{"compound": "HfPtSe4", "system": "sheet", "method": "PBE0@PBE", "calculated direct gap E_g,dir [eV]": 1.966}
{"compound": "Ag₄ScLu₃", "space_group": "Im-3m", "system": "on the lattice of ScCd3Ag4", "method": "vdW-DF2", "total DOS at the Fermi energy [states/eV per atom]": 0.624}
{"compound": "Ni₄TbSi", "space_group": "Cmmm", "system": "-1% biaxial strain in the (001) plane", "method": "DFT (PBE)", "maximum first-shell bond length around silicon [Å]": 2.382, "perpendicular strain ε_⊥ along the (001) normal [%]": 0.733}
{"compound": "AuZn", "space_group": "Pm-3m", "system": "on the lattice of MnZn", "method": "DFT (PBEsol)", "average nearest-neighbour interatomic distance [Å]": 2.543, "average distance from the Au site to its 8 nearest neighbors [Å]": 2.543}
{"compound": "Cd₂Zr", "space_group": "I4/mmm", "system": "-3% biaxial strain in the (001) plane", "method": "PET-OMAD-S (machine-learned potential)", "remark": "without LO-TO splitting", "highest-frequency Γ mode without LO–TO splitting [cm^-1]": 174}
{"compound": "PtZnSr₃O₆", "space_group": "R-3c", "method": "DFT (PBE)", "density [g/cc]": 6.648, "average nearest-neighbour interatomic distance [Å]": 2.186, "cell length a [Å]": 9.691, "cell length c [Å]": 11.41, "average distance from the Zn site to its 6 nearest neighbors [Å]": 2.227, "experiment": "a = 9.627, c = 11.229 Å (single crystal, 293 K, single-crystal diffraction)"}
{"compound": "TaO2F", "space_group": "P4/mmm", "system": "-3.6% uniaxial strain along [001]", "method": "PET-MAD-S 1.6 (machine-learned potential)", "remark": "without LO-TO splitting", "highest-frequency Γ mode without LO–TO splitting [cm^-1]": 636}
{"compound": "AlAu", "space_group": "R-3m", "method": "r2SCAN+D3(BJ)", "electronic density of states near the Fermi level (within about 0.2 eV) [states/eV per atom]": 0.315, "⟨v_F⟩ [10⁵ m/s]": 11.06, "total energy with respect to the Cmmm structure [meV per atom]": -15.22}
{"compound": "ordered Sc₀.₈In₀.₂N", "space_group": "R-3m", "system": "+2% biaxial strain in the (0001) plane", "method": "rSCAN", "calculated energy band gap [eV]": 0.84}
{"compound": "rorisite (CaFCl)", "space_group": "P4/nmm", "method": "DFT-LDA", "mean electronic dielectric constant ε_∞": 3.181, "static refractive index n(0) averaged over directions": 1.783, "optical anisotropy Δn (n_e − n_o)": -0.032, "experiment": "refractive index = 1.668 (at 589 nm, in the basal plane)"}
{"compound": "Zr₂PbCaO₆", "space_group": "Pmm2", "method": "DFT (PBEsol)", "remark": "doubtful: it includes the strain energy of another functional's geometry", "ΔH_f [eV atom⁻¹]": -2.91}
{"compound": "Sc₂LuLaO₆", "space_group": "P-3m1", "method": "LAK", "direction-averaged hole mass m_h (harmonic mean) [m₀]": 2.053}
{"compound": "GdAuAs2", "space_group": "Cmce", "method": "PBE+U", "largest local spin magnetic moment μ_spin [μB]": 6.890}
{"compound": "HgZnTe2", "space_group": "P3m1", "method": "DFT-LDA", "volume per atom [Å3/atom]": 30.6}
{"compound": "Co₃Cu", "space_group": "R-3m", "method": "LDA (VWN)", "magnetization M [μ_B/atom]": 1.19}
{"compound": "ordered In₀.₅Al₀.₅As₀.₅P₀.₅", "space_group": "Pmm2", "method": "GW (G0W0 from PBE)", "calculated direct gap E_g,dir [eV]": 1.677}
{"compound": "Ca₂SbBr", "space_group": "P-6m2", "method": "PET-OMat-S (machine-learned potential)", "B_0 [GPa]": 26}
{"compound": "paraguanajuatite (Bi₂Se₃)", "method": "GFN1-xTB (tight binding)", "frequency of the lowest Γ-point optical mode (negative values denote imaginary frequencies) [cm^-1]": 46.13}
{"compound": "ordered Y₃In₀.₅Ga₀.₅N₄", "space_group": "C2/m", "system": "-0.8% uniaxial strain along [010]", "method": "MACE-MPA-0 (machine-learned potential)", "volume per atom [Å3/atom]": 13.9}
{"compound": "In2GaAlO6", "space_group": "R3", "system": "+1.5% biaxial strain in the (11-20) plane, other dimensions held", "method": "DFT (PBE)", "calculated energy band gap [eV]": 1.84}
{"compound": "chalcopyrite TlCuSe₂", "system": "-1.5% biaxial strain in the (110) plane", "method": "DFT (PBEsol)", "perpendicular strain ε_⊥ along the (110) normal [%]": 1.444}
{"compound": "AlGaO₃", "space_group": "Cm", "system": "-1.5% biaxial strain in the (001) plane", "method": "DFT (PBEsol)", "direction-averaged hole mass m_h (harmonic mean) [m₀]": 3.089, "total energy per atom referenced to zero strain [meV per atom]": 5.105, "average in-plane normal stress (+ tensile, − compressive) [GPa]": -5.127}
{"compound": "TiVO3", "space_group": "R3c", "method": "SCAN", "remark": "doubtful: it includes the strain energy of another functional's geometry", "ΔH_f [eV atom⁻¹]": -3.07}
{"compound": "SiC", "space_group": "P-6m2", "system": "+3.6% biaxial strain in the (0001) plane", "method": "GFN1-xTB (tight binding)", "volume per atom [Å3/atom]": 16.8, "experiment": "unstrained SiC (24-layer polytype, R3m): volume = 10.37 Å³/atom (diffraction)"}